Calculated properties

[r²SCAN] Ni2Ga intermetallic in P63/mmc, (0001) slab, without spin polarization (remark: perhaps lowered by a distortion): surface energy per unit area = 1.76 J m⁻²
[r²SCAN+rVV10] TlV2Te4 in C2/m: heat of formation = -0.48 eV per atom
[r²SCAN] strontium nickel oxide SrNiO3 in Pm-3m, (2 2 1) slab: surface energy per unit area = 0.95 J m⁻²
[r²SCANh] antifluorite Rb2O in Fm-3m: calculated energy band gap = 2.53 eV
[r²SCAN+U] aluminum vanadium oxide AlVO3 in R3c: cell volume per atom = 9.3 A^3/atom
[r²SCAN+DMFT at 600 K with a fixed double counting, paramagnetic] manganese boride Mn2B3 in Cmcm: DMFT spectral gap in the paramagnetic state = 0.0 eV, max. local √⟨m_z²⟩ (DMFT) = 2.30 μ_B, DMFT persistent local moment = 1.39 μ_B
[the RPA on the bulk modulus (on r²SCAN's orbitals)] AsTe3 in R-3m: RPA bulk modulus = 60.8 GPa
[r²SCAN] GdCoAl4 intermetallic in Pmma: calculated density = 5.28 g cm⁻³, energy relative to competing phases = 0 meV atom⁻¹, energy of cohesion = 4.36 eV per atom, electronic DOS g(EF) = 0.22 per eV per atom
[r²SCAN+rVV10] SiI2Br in Pnma: heat of formation = -0.53 eV per atom
[r²SCAN] (1 1 0) chalcopyrite ZnGeAs2 surface in I-42d: surface energy per unit area = 0.71 J m⁻²
[r²SCAN] stetindite (CeSiO4): bulk elastic modulus = 168 GPa [measured: bulk modulus = 171 GPa (zircon, powder, 300 K, high-pressure synchrotron XRD)]
[r²SCAN] Ho2Co2GeC in Immm: heat of formation = -0.50 eV per atom